| Formula | Space group | Case | expt. | Method | Calculated smallest direct gap [eV] |
|---|---|---|---|---|---|
| Hg1 Na2 S3 Se1 Si1 | Cm | at the lattice parameters of Ag2HgSiS3Se | - | DFT-HSE06 | 2.592 |
| La1 S2 Tl1 | R3m | - | - | DFT-HSE06 | 3.361 |
| ordered GeS0.5Te1.5 | Cm | - | - | HSE06+D3(BJ) | 0.639 |
| F5 Ga1 K2 | P4/mmm | at the lattice parameters of K2AlF5 | - | r2SCANh | 8.135 |
| Al2 Ga1 N3 | P4/nmm | P = 5 GPa | Al2 Ga1 N3 (alloy, P63mc): band gap = 4.87 eV (film, optical transmittance and reflectance) | DD-r2SCANH | 4.552 |
| L-Mg2NF | - | P = 20 GPa | - | DFT-HSE06 | 4.301 |
| Cd1 K1 Li1 S2 | I-4m2 | - | - | r2SCAN+rVV10 | 2.404 |
| wurtzite BN | - | -4.5% strain along [11-20], no Poisson relaxation | BN (hexagonal (h-BN), P63/mmc): smallest direct gap = 6.4 eV (film, 300 K, photocurrent spectroscopy) | MN15-L | 9.176 |
| Be1 Hg3 Te4 | I-42m | - | - | DFT-HSE06 | 0.792 |
| rhombohedral beta-CuCNS | - | ε_[11-20] = +1%, uniaxial | CuCNS (rhombohedral beta-CuCNS, R3m): smallest direct gap = 3.84 eV (film, UV-vis absorption) | DFT-HSE06 | 3.753 |
| 2H-WS2 | P63/mmc | +1% uniaxial strain along [11-20] | WS2 (P63/mmc): smallest direct gap = 1.97 eV (roughly, as the A exciton's energy, at an unstated temperature, by spectroscopic ellipsometry, on exfoliated multilayer flakes) | HSE06+D3(BJ) | 2.204 |
| Bi1 F1 Te1 | P3m1 | - | - | r2SCAN+D3(BJ) | 1.473 |
| Bi1 F6 Ga1 | R-3 | - | - | PBE0+SOC | 6.716 |
| ordered Mg0.5Zn0.5S | P3m1 | ε_[1-100] = +3%, uniaxial | - | DFT-HSE06 | 3.516 |
| FeAsS | P21/c | - | band gap = 0.78 eV | TPSSh | 1.512 |
| Mg3 O4 V1 | P2/c | (100) biaxial strain, ε = -3.6% | - | mTASK | 3.475 |